DFT results

CrHgO4 (Cmcm, no. 63), (112) slab
functional: r2SCAN meta-GGA
cation-site H2O adsorption energy: -0.55 eV
cation-site NH3 adsorption energy: -1.12 eV
ΔΔE_ads(H2O − NH3) at a metal/metalloid ion site: 0.57 eV

K4W4O13 (Cmcm)
functional: r2SCAN meta-GGA
modulus of elasticity in shear: 73 GPa
modulus of elasticity in tension: 182 GPa

Co2Ir3 (R-3m, no. 166)
functional: r2SCAN meta-GGA
calculated E_gap: 0.0 eV

Ba4CsHf2O16Ta3 (P4/mmm, no. 123)
functional: HSE06 hybrid DFT
calculated E_gap: 2.7 eV

Ir3KO6 (Cmcm, no. 63), (001) slab
functional: r2SCAN meta-GGA
surface energy γ: 0.3 J m⁻²

Ni2SeTaTe (Pnma, no. 62)
functional: r2SCAN+rVV10
mass density: 9.08 g cm⁻³
signed distance to the hull of all other phases (positive above): -7 meV/atom
atomization energy per atom: 5.18 eV/atom
density of states at the Fermi energy: 0.52 per eV per atom

S4TaTl3 (I-43m, no. 217)
functional: HSE06 hybrid DFT
calculated smallest direct band-gap energy Eg,dir: 3.37 eV
experiment: band gap 2.6 eV

Lu2N8Sc4W (P-4m2, no. 115)
functional: r2SCAN meta-GGA
K0: 170 GPa

Ga7Ge9Te8 (R3m, no. 160)
functional: DFT-LDA
mass density: 5.64 g cm⁻³
signed distance to the hull of all other phases (positive above): 31 meV/atom
density of states at the Fermi energy: 0.13 per eV per atom

GdDy3Ni4 (Pm)
functional: r2SCAN meta-GGA
remark: 4f levels left out
calculated E_gap: 0.0 eV

GaInO3 (Pnma, no. 62)
functional: DFT-LDA
calculated smallest direct band-gap energy Eg,dir: 2.04 eV
calculated E_gap with SO coupling: 2.04 eV
experiment: GaInO3 (β-Ga2O3 type, C2/m): band gap 3.3 eV (approximate)

CaSbTeY (P4/mmm, no. 123)
functional: r2SCAN+rVV10
net spin moment: 0.0 Bohr magnetons per atom

BaW3ReN5 (P4mm)
functional: r2SCAN+rVV10
net spin moment: 0.0 Bohr magnetons per atom

Rh2Y (P6_3/mmc, no. 194)
functional: r2SCAN meta-GGA
ΔHf: -0.8 eV/atom
experiment: Rh2Y (Fd-3m): formation enthalpy -196 kJ/mol (by direct-synthesis calorimetry)

Ru4Se7Te (Pm, no. 6)
functional: the study of doping limits (r2SCAN+rVV10, against HSE06's band edges)
n-type doping limit below the CBM: -0.39 eV
p-type doping limit above the VBM: 0.09 eV

Ca2O6SnTi (P2_1/c, no. 14)
functional: r2SCAN meta-GGA
modulus of elasticity in shear: 101 GPa
modulus of elasticity in tension: 254 GPa